Computed values

Formula & Space group & System & observed & Functional & Remark & Theoretical electronic band gap [eV] \\
\hline
orthorhombic Hf$_{5}$Pb & Cmmm, no. 65 & using the Nb$_{5}$Pb cell parameters & - & DFT-HSE06 & - & 0.00 \\
trigonal Ga$_{4}$AlBN$_{6}$ & P3m1, no. 156 & - & - & DFT-PBEsol & - & 2.29 \\
1T-PtSe$_{2}$ & P$\bar{3}$m1, no. 164 & [1$\bar{1}$00], [11$\bar{2}$0] shear strain component = +3.38% & PtSe2 (1T, P-3m1): band gap 0.62 eV (film, bilayer, scanning tunneling spectroscopy) & LAK & - & 0.00 \\
MgGa2HfO6 & R3 & - & - & DFT-HSE06 & - & 5.43 \\
monoclinic Y$_{4}$Hf$_{3}$Zr$_{3}$O$_{18}$ & Cm, no. 8 & at p = 2.5 GPa & - & DFT-HSE06 & - & 4.50 \\
cubic LiVOsSn & F$\bar{4}$3m, no. 216 & using the LiNbOsSn cell parameters & - & r2SCANh & - & 0.97 \\
monoclinic PCl$_{5}$ & P2$_{1}$/c, no. 14 & - & - & HSE06+D3 & - & 4.10 \\
rhombohedral NbMo$_{2}$C$_{2}$ & R$\bar{3}$m, no. 166 & - & - & HISS & - & 0.00 \\
tetragonal FeRhO$_{4}$ & I4$_{1}$md, no. 109 & - & - & DFT-HSE06 & doubtful & 1.36 \\
monoclinic CsKAu$_{2}$Cl$_{8}$ & C2, no. 5 & [010], [001] shear strain component = +1.5% & - & DFT-HSE06 & - & 3.37 \\
alpha-WB & I41/amd & - & band gap 0 eV (a metal, no gap) & HISS & - & 0.00 \\
monoclinic MgMn$_{2}$Zn$_{3}$S$_{2}$Se$_{4}$ & Cm, no. 8 & - & - & DFT-HSE06 & - & 2.19 \\
V3GeSi5 & I4mm & on the lattice of W3GeSi5 & - & r2SCAN+rVV10 & - & 0.00 \\
trigonal Mg$_{3}$STe$_{2}$ & P3m1, no. 156 & - & - & M06-SX & - & 2.60 \\
tetragonal Sn$_{4}$PbSe$_{5}$ & I4/m, no. 87 & uniaxial [100] strain of -1.2% & - & DFT-HSE06 & - & 0.00 \\
monoclinic RbTaCl$_{6}$ & C2/m, no. 12 & - & - & sX-LDA & - & 3.11 \\